Simulation summary

Within r²SCAN+rVV10, Na3As-type sodium phosphide is found to have a volume of 22.8 Å³ per atom. Experiment gives Na3P (P63/mmc) a volume of 23.32 Å³/atom (165 K, diffraction). Within r2SCAN meta-GGA, antiperovskite AlLa3N is found to have a compression modulus of 69 GPa.